First-principles data

## SnWS2Se2 (space group C2/m)
PET-OMat-S (machine-learned potential) results
remark: doubtful: it includes the strain energy of another functional's geometry
formation energy from the elements: -0.3 eV/atom

## LaPdAl$_{5}$ (space group P4/mmm)
DFT (PBEsol) results
frequency of the lowest Γ-point optical mode (negative values denote imaginary frequencies): 120.2 cm-1

## Mg$_{4}$PdHg$_{2}$ (space group R$\bar{3}$m)
r2SCAN meta-GGA results
atomic volume: 20 Å3/atom

## C28H20N2O2S2 (space group P21/c), at 2 GPa
PET-MAD-S 1.6+D3(BJ) (machine-learned potential) results
atomic volume: 9 Å3/atom
lab value: C28H20N2O2S2 (P21/c) at ambient pressure: volume = 10.08 Å³/atom (123 K, diffraction)

## Y$_{3}$RhAgPdGa$_{3}$ (space group P$\bar{6}$), uniaxial [11$\bar{2}$0] strain of -0.75%
DFT (PBEsol) results
atomic volume: 19 Å3/atom

## NbI5 (space group P-1), at 2 GPa
r2SCAN+D3(BJ) results
length of lattice vector a: 6.791 Å
unit-cell edge length b: 7.384 Å
unit-cell parameter c: 10.06 Å
crystal density: 5.756 g/cm³
mean nearest-neighbour distance: 2.703 Å
shortest Nb nearest-neighbour distance: 2.634 Å
lab value: NbI5 (P-1): a = 7.591, b = 10.322, c = 6.977 Å (X-ray diffraction, on the paper's own axes); NbI5 (monoclinic, P21/c) at ambient pressure: density = 5.32 g/cm³ (298 K)

## FrRb2VTe4 (space group I-42m)
PET-MAD-S 1.6 (machine-learned potential) results
atomic volume: 45 Å3/atom

## Ba$_{6}$ZrO$_{8}$ (space group Fm$\bar{3}$m), shear strain of +2.25% between the [110] and [001] directions
DFT (PBEsol) results
calculated band gap E$_{g}$: 2.6 eV

## Ba$_{3}$SrTaNbO$_{9}$ (space group P3m1), biaxially strained by +3% in the (0001) plane
r2SCAN meta-GGA results
mean in-plane normal stress in the tension-positive convention: 5.469 GPa

## Cd$_{4}$HfGeO$_{8}$ (space group C2/m)
r2SCAN meta-GGA results
atomic volume: 13 Å3/atom

## AlGa$_{3}$PAs$_{2}$Sb (space group P1)
r2SCAN meta-GGA results
remark: doubtful
m$_{e}$*: 0.16 m_e

## ZrAgZn2 (space group Fm-3m)
DFT (PBEsol) results
frequency of the lowest Γ-point optical mode (negative values denote imaginary frequencies): 127.9 cm-1
R(589 nm): 47.95 %
589 nm refractive index: 2.991
imaginary part of the refractive index at 589 nm: 2.656
193 nm refractive index: 1.590
imaginary part of the refractive index at 193 nm: 2.498

## Cr$_{3}$Co (space group Pm$\bar{3}$n)
r2SCAN meta-GGA results
remark: doubtful
formation energy from the elements: 0.3 eV/atom

## CoTi$_{2}$S$_{4}$ (space group C2/m), 2 GPa
TM results
electronic DOS in a window of about ±0.2 eV centered on the Fermi energy: 0.555 states/eV per atom

## CaPb$_{3}$ (space group Pm$\bar{3}$m)
PET-OMat-S (machine-learned potential) results
remark: without LO-TO splitting
highest-frequency Γ mode without LO–TO splitting: 142 cm-1

## IBrCl2 (space group P-1)
vdW-DF-C09 results
atomic volume: 29 Å3/atom